With DFT-PBEsol, we obtain for tetragonal LuOBr [P4/nmm] a volume of 20 Å³/atom. In experiments on it, the volume is 19.73 Å³/atom (293 K, diffraction).
Calculations on B2PAs [I-42d] with DFT-PBEsol yield a volume of 13 Å³/atom.
Calculations on CrMoNi8 [P4/m] with optB88-vdW yield a volume of 11 Å³/atom.
With PET-OMat-S (machine-learned potential), we obtain for TiZn3 [P63/mmc] a volume of 15 Å³/atom. Experimentally, TiZn3 (Pm-3m) has a volume of 15.20 Å³/atom (diffraction).
With optB88-vdW, we obtain for rhombohedral Lu$_2$AsBi [R$\bar{3}$m] a volume of 26 Å³/atom.
Calculations on monoclinic Ca$_2$P$_2$O$_7$ [C2/m] with SCAN+rVV10 yield a volume of 13 Å³/atom. When Ca2P2O7 (P41) is measured, the volume is 12.27 Å³/atom (diffraction).
With PET-OMat-S (machine-learned potential), we obtain for tetragonal Ir$_3$In$_2$Al [P4/mmm] ((001) in-plane biaxial strain of +2.4%) a volume of 16 Å³/atom.
With MS0, we obtain for anti-rutile Ti$_2$N a volume of 12 Å³/atom. In experiments on it, the volume is 12.37 Å³/atom (diffraction).